Computed values

Crystal	Symmetry	Method	Atomic volume [Å³ per atom]	measured
double perovskite CaMoO<sub>6</sub>Sr<sub>2</sub>	-	DFT-r2SCAN	13.8	volume 13.79 Å³/atom (diffraction)
orthorhombic AsO<sub>2</sub>	Pnma	r2SCAN+rVV10	13.4	volume 13.63 Å³/atom (diffraction)
hexagonal B<sub>3</sub>NPbScYZr	P-6m2	DFT-PBEsol	13.8	-
monoclinic F<sub>7</sub>HfNi	P2<sub>1</sub>	r2SCAN+rVV10	11.9	-
tetragonal Hf<sub>5</sub>Pd<sub>25</sub>Te<sub>8</sub>	I4/m	DFT-r2SCAN	21.2	-
rock-salt PTh	-	DFT-r2SCAN	25.2	volume 24.69 Å³/atom (diffraction)
Hf2TiO6	P21/c	DFT-r2SCAN	11.0	-
tetragonal Bi<sub>20</sub>Cu<sub>12</sub>KO<sub>24</sub>Se<sub>10</sub>Y<sub>2</sub>	P4mm	r2SCAN+rVV10	17.6	-
monoclinic HfInLiSe<sub>6</sub>Te	C2	r2SCAN+rVV10	25.2	-
monoclinic BN<sub>3</sub>Ti<sub>6</sub>	P2<sub>1</sub>/m	DFT-r2SCAN	11.4	-
rhombohedral Au<sub>3</sub>GeSb<sub>3</sub>Tb<sub>3</sub>	R3c	DFT-r2SCAN	23.9	-
trigonal N<sub>3</sub>Tl<sub>2</sub>Zr<sub>4</sub>	P-3m1	DFT-r2SCAN	16.2	-
AlSr<sub>3</sub>NaSb<sub>2</sub>Se<sub>2</sub>	P2/m, #10	DFT-r2SCAN	30.7	-
orthorhombic O<sub>4</sub>Ti<sub>2</sub>V	Imma	DFT-r2SCAN	11.0	-
orthorhombic CuMg<sub>3</sub>S<sub>5</sub>Y	Pnnm	DFT-r2SCAN	18.2	-
ZnAl2SiN4	Pmc21	DFT-r2SCAN	10.3	-